normal spinel Mg2SnO4 (Fd-3m) was studied in PBE+D3, where its volume equals 12 A^3/atom.

GaAs was studied in PBE+D3(BJ), where its volume equals 23 A^3/atom. Experiment gives it a volume of 22.59 Å³/atom (diffraction).

Within DFT (PBEsol), trigonal SnSeTe (No. 156) is found to have a volume of 27 A^3/atom.

rock-salt HfC (No. 225) was studied in PET-MAD-S 1.6 (machine-learned potential), where its volume equals 12 A^3/atom.

Within DFT (PBE), hexagonal MoP is found to have a volume of 15 A^3/atom. In the lab, it shows a volume of 14.35 Å³/atom (diffraction).

Ge4Si (C2/m) was studied in DFT (PBE), where its volume equals 23 A^3/atom.

Within DFT (PBE), zinc-blende SnGe is found to have a volume of 30 A^3/atom.

monoclinic Al4P3As (No. 8) was studied in DFT (PBE), where its volume equals 21 A^3/atom.

Within MACE-MPA-0 (machine-learned potential), Y2ScAlO6 (P-6m2) is found to have a volume of 13 A^3/atom.

Within DFT (PBEsol), tetragonal MnCo3PtNi3 (No. 115) is found to have a volume of 11 A^3/atom.

Within DFT (PBE), Cu is found to have a volume of 12 A^3/atom. In the lab, it shows a volume of 11.58 Å³/atom (diffraction).

zinc-blende SiGe was studied in DFT-LDA, where its volume equals 21 A^3/atom.